Simulation summary

r²SCAN gives Cu_Ag in AgAl4Ge2Y in R-3m, No. 166 (on 1 of 4 sublattice sites) a lattice constant a of 4.188 Å, a c-axis lattice parameter of 30.91 Å, an average bond length at the dopant site (8 nearest neighbors) of 2.477 Å and a change in average atomic volume of -1.364 %.
HSE predicts that AlAsGa3P3 in Pmm2, No. 25 has a lattice constant a of 3.904 Å, a b-axis length of 3.904 Å, a c-axis lattice parameter of 22.07 Å, a density of 3.989 g/cm^3, a mean distance to the closest neighbouring atom of 2.386 Å and a separation of the closest pair of atoms of 2.375 Å.
r²SCAN predicts that K substituting for V in tetragonal LaVO4 in I41/amd (1 in 6) has a lattice constant a of 7.604 Å, a c-axis lattice parameter of 6.689 Å, an average bond length at the dopant site (4 nearest neighbors) of 2.306 Å and a change in average atomic volume of 6.003 %.
r²SCAN gives Cu2HgGeS3Se in Cm a lattice constant a of 7.899 Å, a b-axis length of 7.884 Å, a c-axis lattice parameter of 6.595 Å, a density of 5.770 g/cm^3, a mean distance to the closest neighbouring atom of 2.320 Å and a mean separation ⟨d⟩ between germanium and its 4 closest neighbors of 2.292 Å.
r²SCAN predicts that Pb substituting for In in Ba4ZnIn2 in I4/mmm (1 in 8) has a lattice constant a of 8.485 Å, a c-axis lattice parameter of 8.258 Å, an average bond length at the dopant site (8 nearest neighbors) of 3.637 Å and a change in average atomic volume of 0.271 %.
HSE predicts that Fr2ThI6 in P-3m1 has a lattice constant a of 8.662 Å, a c-axis lattice parameter of 7.164 Å, a density of 5.135 g/cm^3, a mean distance to the closest neighbouring atom of 3.323 Å and a separation of the closest pair of atoms of 3.064 Å.
r²SCAN predicts that As3Ga4InSb2 in R3m, No. 160 has a lattice constant a of 4.206 Å and a c-axis lattice parameter of 51.58 Å.
GGA-PBEsol predicts that DyAgAu4 in I-4m2 has a lattice constant a of 5.446 Å, a c-axis lattice parameter of 7.745 Å, a density of 15.30 g/cm^3, a mean distance to the closest neighbouring atom of 2.874 Å and a mean separation ⟨d⟩ between gold and its 6 closest neighbors of 2.728 Å.
r²SCAN gives PdRhY2 in P4/mmm, No. 123 a lattice constant a of 3.454 Å and a c-axis lattice parameter of 6.927 Å.
r²SCAN predicts that Ti_V in RhRuVZn in F-43m, No. 216 (on 1 of 8 sublattice sites) has a lattice constant a of 5.971 Å, an average bond length at the dopant site (8 nearest neighbors) of 2.615 Å and a change in average atomic volume of 0.507 %.
r²SCAN gives As_Sn (site 2 of 2) in AuCu5Sn2 in Amm2, No. 38 (As doping level: 12.5%) a lattice constant a of 4.281 Å, a b-axis length of 5.693 Å, a c-axis lattice parameter of 9.791 Å, an average bond length at the dopant site (12 nearest neighbors) of 2.782 Å and a change in average atomic volume of -0.860 %.
r²SCAN gives Cl_S (site 1 of 3) in SSeZn2 in Pm, No. 6 (on 1 of 6 sublattice sites) a lattice constant a of 6.822 Å, a b-axis length of 3.957 Å, a c-axis lattice parameter of 9.652 Å, an average bond length at the dopant site (4 nearest neighbors) of 2.559 Å and a change in average atomic volume of 2.926 %.
r²SCAN gives Cd4OF6 in P42/nmc a lattice constant a of 7.505 Å and a c-axis lattice parameter of 5.417 Å. Experiment gives it a = 7.499, c = 5.406 Å (293 K, diffraction).
r²SCAN predicts that Ta2Fe3Sn in P63/mmc has a lattice constant a of 4.961 Å and a c-axis lattice parameter of 8.362 Å.
HSE predicts that CsLiTiF6 in P312 has a lattice constant a of 5.309 Å, a c-axis lattice parameter of 6.465 Å, a density of 3.175 g/cm^3, a mean distance to the closest neighbouring atom of 2.018 Å and a separation of the closest pair of atoms of 1.874 Å.
r²SCAN gives FeHf6Te2 in P31m, No. 157 a lattice constant a of 7.716 Å and a c-axis lattice parameter of 3.531 Å.